cubic PtCaSr in F4̄3m, cubic by PBE → atomic volume 31 A^3/atom
cubic SnAuTi in F4̄3m, cubic by r2SCAN+rVV10 → atomic volume 21 A^3/atom
cubic Rh₈Th₃Y₅ in Pm3̄m, cubic by r2SCAN+rVV10 → atomic volume 21 A^3/atom
orthorhombic NaOH in Pnma, orthorhombic by r2SCAN → atomic volume 10 A^3/atom [experiment: NaOH (P21/m): volume 10.98 Å³/atom (diffraction)]
tetragonal NbGdNaKO₅ in P4/nmm, tetragonal by r2SCAN → atomic volume 15 A^3/atom
monoclinic TaGdCa₂O₆ in P2₁/c, monoclinic by r2SCAN → atomic volume 13 A^3/atom
tetragonal Ni₂SrB₂C in I4/mmm, tetragonal by r2SCAN → atomic volume 12 A^3/atom
trigonal Th₂N₂Te in P3̄m1, trigonal by r2SCAN+rVV10 → atomic volume 22 A^3/atom [experiment: Th2N2Te (I4/mmm): volume 21.81 Å³/atom (diffraction)]
cubic Cd₂As₂O₇ in Fd3̄m, cubic by r2SCAN → atomic volume 11 A^3/atom [experiment: Cd2As2O7 (C2/m): volume 13.55 Å³/atom (293 K, diffraction)]
tetragonal RhHfMg₂ in P4/nmm, tetragonal by PBEsol → atomic volume 19 A^3/atom
cubic NbAg₃Te₄ in P4̄3m, cubic by r2SCANh → atomic volume 33 A^3/atom
cubic LaCoO3 in Pm-3m by r2SCAN+U → atomic volume 11 A^3/atom [experiment: volume 11.15 Å³/atom (diffraction)]
La7Pd3 in P63mc by r2SCAN → atomic volume 31 A^3/atom
monoclinic GaAsO₄ in P2₁/c, monoclinic by r2SCAN+rVV10 → atomic volume 9 A^3/atom [experiment: GaAsO4 (P3121): volume 13.63 Å³/atom (293 K, diffraction)]
CsRh2AsP in I4mm by PBE → atomic volume 24 A^3/atom
rhombohedral Hf₂ScS₆ in R3̄m, rhombohedral by r2SCAN → atomic volume 23 A^3/atom
monoclinic GaGe₁₄VO₃₂ in Cm, monoclinic by r2SCAN+rVV10 → atomic volume 9 A^3/atom
MnP-type PdGe in Pnma by r2SCAN+rVV10 → atomic volume 16 A^3/atom [experiment: volume 15.75 Å³/atom (diffraction)]
cubic Ga₃AuYb₄ in Im3̄m, cubic by r2SCAN+rVV10 → atomic volume 22 A^3/atom
tetragonal Pt₂CsSb₂ in I4/mmm, tetragonal by r2SCAN+rVV10 → atomic volume 29 A^3/atom
tetragonal ZnPtBa in P4/nmm, tetragonal by r2SCAN+rVV10 → atomic volume 25 A^3/atom
monoclinic SrS₂ in C2/c, monoclinic by r2SCAN → atomic volume 26 A^3/atom
orthorhombic ScLaO₃ in Imma, orthorhombic by r2SCAN → atomic volume 13 A^3/atom [experiment: ScLaO3 (Pnma): volume 13.31 Å³/atom (diffraction)]
hexagonal Nb₂Zr₃Ge₃ in P6₃/mcm, hexagonal by r2SCAN → atomic volume 19 A^3/atom